Simulation summary

We ran HSE06 on NaLi2VS2Se2 (Cmm2) and found that its average electron effective mass is 1.97 m_e.
When NbAuAg (Cmme) is calculated with LDA, the average DOS within approximately ±0.2 eV of the Fermi level is 0.391 states/eV per atom.
When scandium monotelluride (ScTe) (P6̄m2, no. 187) is calculated with SOGGA, the volume per atom is 24.1 Å^3/atom. Experiment gives ScTe (P63/mmc) a volume of 24.71 Å³/atom (293 K, diffraction).
We ran PBEsol on Ra3CaO4 (Cmmm) (remark: doubtful) and found that its reciprocal of the direction-averaged inverse hole effective mass is 0.862 m_e.
When Ca₂RhPdZn (Cm, no. 8) is calculated with HSEsol, the average DOS within approximately ±0.4 eV of the Fermi level is 0.303 states/eV per atom.
We ran r2SCAN on Ni₂CuIn (P4/mmm, no. 123) and found that its phonon-induced electrical resistivity parallel to the basal plane at room temperature is 10.37 uOhm cm, its c-axis electron-phonon resistivity at room temperature is 5.029 uOhm cm, its electron-phonon coupling constant λ is 0.124 and its electron mean free path λ (300 K) is 21.24 nm.
When Hf₂PtSe₃STe₂ (Cm, no. 8) (+2% equibiaxial strain in (001)) is calculated with rVV10, the E_strained − E_unstrained is 6.777 meV/atom and the ⟨σ∥⟩ (tension positive) is 2.042 GPa.
We ran MN12-SX on ordered CdS₀.₂Te₀.₈ (R3m, no. 160) (under uniaxial strain of +0.8% in the [11̄00] direction) and found that its calculated Eg is 1.02 eV.